{"compound": "Cu4SiAsSe4", "space_group": "I-4, No. 82", "method": "r²SCAN", "volume [Å³/atom]": 20.3}
{"compound": "NbNF2", "space_group": "Pmc21, No. 26", "method": "r²SCAN", "volume [Å³/atom]": 16.0}
{"compound": "tin phosphide SnP", "space_group": "Cmcm, No. 63", "method": "r²SCAN", "volume [Å³/atom]": 23.1}
{"compound": "lithium magnesium niobium boride LiMg2Nb3B12", "space_group": "P6/mmm, No. 191", "method": "r²SCAN", "volume [Å³/atom]": 9.4}
{"compound": "GeS2", "space_group": "Cmc21, No. 36", "experimental value": "GeS2 (I-42d): volume = 22.88 Å³/atom (diffraction)", "method": "r2SCAN+rVV10", "volume [Å³/atom]": 23.2}
{"compound": "RbPbF3", "space_group": "R3c", "method": "r²SCAN", "volume [Å³/atom]": 20.5}
{"compound": "KBa2CrNbReO9", "space_group": "P63mc", "method": "r²SCAN", "volume [Å³/atom]": 13.3}
{"compound": "Bi8Te9", "space_group": "R-3m", "experimental value": "volume = 34.02 Å³/atom (diffraction)", "method": "r2SCAN+rVV10", "volume [Å³/atom]": 35.0}
{"compound": "sodium copper aluminum telluride NaCuAl2Te4", "space_group": "C2/m, No. 12", "method": "r2SCAN+rVV10", "volume [Å³/atom]": 30.0}
{"compound": "yttrium manganese telluride YMnTe4", "space_group": "P4/nmm, No. 129", "method": "r2SCAN+rVV10", "volume [Å³/atom]": 30.7}
{"compound": "ZnInPS", "space_group": "R3m, No. 160", "method": "r2SCAN+rVV10", "volume [Å³/atom]": 22.7}
{"compound": "Nb3Tc4ZnSi", "space_group": "I4mm", "method": "PBEsol", "volume [Å³/atom]": 14.8}
{"compound": "tungsten germanide WGe2", "space_group": "I4/mmm, No. 139", "method": "r²SCAN", "volume [Å³/atom]": 15.1}
{"compound": "Cs2Te", "space_group": "P42/mnm", "method": "r²SCAN", "volume [Å³/atom]": 73.4}
{"compound": "MoO2F", "space_group": "P3121, No. 152", "method": "r2SCAN+rVV10", "volume [Å³/atom]": 14.2}
{"compound": "Sn4AsSe3", "space_group": "R-3m, No. 166", "method": "r2SCAN+rVV10", "volume [Å³/atom]": 25.9}